DFT results

With GGA-PBE, we obtain for TaNbW2 [C2/m] (ordered C2/m structure with 67% unlike-atom pairs) a theoretical bandgap of 0.0 eV.
Calculations on Mn2SSe [P4mm] with PBE+D3(BJ) yield an atomic volume of 17 A^3/atom.
Calculations on BiNbAs2I2 [Imm2] with GGA-PBEsol yield an atomic volume of 31 A^3/atom.
With RPBE, we obtain for InB5As6 [Amm2] (at 1.5 GPa) an electronic DOS in a window of about ±0.4 eV centered on the Fermi energy of 0.098 states/eV per atom.
Calculations on Ti3Pt3Ga2B [Amm2] with GGA-PBEsol yield a formation energy per atom of -0.6 eV per atom.
With SevenNet-l3i5 (machine-learned potential), we obtain for RuCuAl2 [Cmmm] a compression modulus of 137 GPa.
With GGA-PBEsol, we obtain for LaMnSi [P4/nmm] (↑↓↑↓ spin stacking of (001) planes) an electronic DOS in a window of about ±0.4 eV centered on the Fermi energy of 0.889 states/eV per atom, a maximum local spin moment of 1.769 μB and a ΔE vs. FM start of 9.97 meV per Mn atom. In experiments on LaMnSi (P4/nmm), the ordered moment is 3.27 μB (powder, for Mn, 1.4 K, neutron diffraction).
With r²SCAN, we obtain for Ti9Nb [P-6m2] (at 10 GPa) a theoretical bandgap of 0.0 eV. Measurements on Nb0.1Ti0.9 (alloy) at ambient pressure find a band gap of 0 eV (a metal, no gap).
With r2SCAN+SOC, we obtain for a freestanding sheet of Sn2SbPCl2 (keeping the Sn2AsPCl2 lattice) (remark: doubtful) an ionization potential of 4.9 eV.
Calculations on TlGaSeTe [P-3m1] with PBE+D3(BJ) yield an electronic DOS in a window of about ±0.2 eV centered on the Fermi energy of 0.117 states/eV per atom.
With GGA-PBEsol, we obtain for FeCo6Pt [P4/mmm] ((110) plane strained biaxially by +1.5%) a total magnetic moment per atom of 1.6 μB/atom.
Calculations on InAlAsSb [R3m] with GGA-PBE yield a wavenumber of the lowest-lying optical phonon at the Brillouin zone centre (negative if imaginary) of 45.97 cm⁻¹.